We ran HSE on β-cadmium diphosphide [P4_32_12, No. 96] (at the r²SCAN equilibrium geometry) (remark: on the structure from r²SCAN) and found that its electronic permittivity is 8.17. In the lab, CdP2 (tetragonal) shows an electronic permittivity of 8.1 (single crystal, in the basal plane, 300 K, infrared reflectivity oscillator fit). We ran r²SCAN on zinc-blende aluminum arsenide and found that its electronic permittivity is 8.21. When it is measured, the electronic permittivity is 8.16 (300 K). When zinc-blende ZnS [F-43m, No. 216] is calculated with RPBE, the electronic permittivity is 5.80. Experiment gives it an electronic permittivity of 5.1 (cubic, 298 K). We ran B3LYP on danburite (CaSi2B2O8) and found that its electronic permittivity is 2.60. We ran r²SCAN on rutile stannic oxide (at the r2SCAN+D4 geometry) and found that its electronic permittivity is 4.09. As measured, SnO2 (P42/mnm) has an electronic permittivity of 4.1 (approximate value). We ran HSE on CoTa2O6 [P42/mnm] (on the r2SCAN+D4 structure) (remark: on the structure from r²SCAN+D4) and found that its electronic permittivity is 4.84. When Ba2TbNbO6 [I4/m, No. 87] is calculated with HSE06+D3, the electronic permittivity is 4.25. We ran HSE on CdCl2-type NiCl2 [R-3m] (on the r2SCAN+D4 structure) (remark: on the structure from r²SCAN+D4) and found that its electronic permittivity is 3.56. We ran GGA-PBEsol on rock-salt NaF [Fm-3m] (on the r2SCAN structure) (remark: on the structure from r²SCAN) and found that its electronic permittivity is 1.90. In experiments on it, the electronic permittivity is 1.74. We ran GGA-PBE on BaY2CuO5 [Pnma] and found that its electronic permittivity is 6.24. When LiMgPO4 [Pnma] is calculated with HSE, the electronic permittivity is 2.53. When ErFeO3 [Pnma] is calculated with HSE, the electronic permittivity is 4.95. We ran GGA-PBEsol on BaSO4 [Pnma] and found that its electronic permittivity is 2.93. We ran HSE on inverse spinel magnesium ferrite [Imma, No. 74] and found that its electronic permittivity is 4.67. We ran revPBE on cubic strontium fluoride and found that its electronic permittivity is 2.17. In the lab, it shows an electronic permittivity of 2.07 (fluorite). We ran B3LYP on silver(I) iodide [F-43m, No. 216] and found that its electronic permittivity is 4.17. When it is measured, the electronic permittivity is 4.72 (zinc blende). When ordered Ba0.9Sr0.1TiO3 [P4, No. 75] is calculated with HSE, the electronic permittivity is 4.92. We ran r²SCAN on indium(I) bromide [Cmcm, No. 63] (at the r2SCAN+D4 geometry) and found that its electronic permittivity is 7.19. Measurements on InBr (Cmcm) find an electronic permittivity of 6.5. We ran r²SCAN on alpha-gallium(III) nitride (at the r2SCAN+D4 geometry) and found that its electronic permittivity is 5.38. In experiments on it, the electronic permittivity is 5.35 (hexagonal, 298 K). We ran B3LYP on NaBa4Sb3O12 [Im-3m, No. 229] and found that its electronic permittivity is 3.81. When spinel CoCr2O4 [Fd-3m] is calculated with RPBE, the electronic permittivity is 10.3. When Li2MoO4 [R-3] is calculated with PBE+D3, the electronic permittivity is 2.89. We ran r²SCAN on praseodymium calcium oxyborate [Cm, No. 8] (geometry from r2SCAN plus rVV10 nonlocal correlation) and found that its electronic permittivity is 3.06. We ran r²SCAN+rVV10 with independent particles and r²SCAN+rVV10's gap on rock-salt lead(II) selenide [Fm-3m, No. 225] (geometry from r2SCAN plus rVV10 nonlocal correlation) and found that its electronic permittivity is 17.7. As measured, PbSe (Fm-3m) has an electronic permittivity of 25.2 (rock-salt). We ran HSE06+D3 on sodium ditungstate [Cmce, No. 64] (remark: D3 may have made this false) and found that its electronic permittivity is 3.00. When YVO4 [I41/amd] is calculated with GGA-PBE, the electronic permittivity is 4.21. We ran HSE on zincospiroffite (Zn2Te3O8) and found that its electronic permittivity is 3.71. When rock-salt sodium bromide [Fm-3m, No. 225] (geometry from r2SCAN plus rVV10 nonlocal correlation) is calculated with HSE (remark: on the structure from r²SCAN+rVV10), the electronic permittivity is 2.74. Measurements on it find an electronic permittivity of 2.6 (rocksalt, long-wavelength electronic). We ran PBE0 on NaCl-type strontium sulphide and found that its electronic permittivity is 4.16. Experiment gives it an electronic permittivity of 4.4 (rock-salt). When Ca2AlTaO6 [P2_1/c, No. 14] is calculated with GGA-PBE, the electronic permittivity is 4.31. We ran B3LYP on cubic strontium chloride and found that its electronic permittivity is 2.66. When SrCl2 (Fm-3m) is measured, the electronic permittivity is 2.72 (fluorite, low temperature). When yttrium gallium garnet [Ia-3d, No. 230] is calculated with RPBE, the electronic permittivity is 4.18. In the lab, Y3Ga5O12 (Ia-3d) shows an electronic permittivity of 3.72 (garnet).